| Formula | Space group | experiment | Theory | Volume [Å3/atom] |
|---|---|---|---|---|
| monoclinic Li2TcI6 (lithium technetium iodide) | C2/m | - | r²SCAN+rVV10 | 33.1 |
| monoclinic SrSiO2Se | Cm | - | r²SCAN+rVV10 | 20.4 |
| tetragonal Th3Fe4Si4 (thorium iron silicide) | I4/mmm | - | r2SCAN | 17.7 |
| orthorhombic TaSbO4 | Pnna | volume = 13.37 Å³/atom (diffraction) | r2SCAN | 13.7 |
| Li4NiTeO6 | C2/m | - | r2SCAN | 8.9 |
| RbCu2I3 | Cmcm | - | r2SCAN | 34.7 |
| monoclinic VMnO3F | Cc | - | r²SCAN+U | 11.1 |
| tetragonal K3CrO8 | I-42m | volume = 14.14 Å³/atom (173 K, diffraction) | r2SCAN | 14.1 |
| cubic Tl3TaSe4 (thallium tantalum selenide) | I-43m | - | r2SCAN | 31.7 |
| Li11Bi2I5 | R3m | - | r²SCAN+rVV10 | 27.2 |
| Ta2Nb4OsAu2 | I4/mmm | - | r2SCAN | 17.5 |
| LaAuO2 | Pnnm | - | r2SCAN | 17.1 |
| trigonal Cs2Np2F13 (cesium neptunium fluoride) | P-3 | - | r2SCAN | 19.4 |
| MgInPTe | I212121 | - | HSEsol | 28.8 |
| triclinic P2Cl6O | P-1 | - | r²SCAN+D4 | 26.9 |
| weberite-type Na2Te2O7 | - | - | r2SCAN | 12.4 |
| YbAgSb | Pnma | volume = 24.57 Å³/atom (diffraction) | r2SCAN | 24.3 |
| rhombohedral ZnSiF6 | R-3 | - | PBE | 12.1 |
| orthorhombic GdTiO3 (gadolinium titanium oxide) | Pnma | - | PBE | 11.9 |
| cubic MnBa2TeO6 | Fm-3m | volume = 13.82 Å³/atom (2 K, diffraction) | r²SCAN+U+rVV10 | 13.8 |
| CsFeH3 | P63/mmc | - | r2SCAN | 16.1 |
| Ca2BN2Cl | C2/m | Ca2BN2Cl (Pnma): volume = 16.94 Å³/atom (diffraction) | r2SCAN | 20.4 |
| tetragonal Li3Ni4MnO8 (lithium nickel manganese oxide) | I4/mmm | - | r2SCAN | 8.4 |
| orthorhombic SiNH5I2 | Pmn21 | - | r²SCAN+D4 | 20.1 |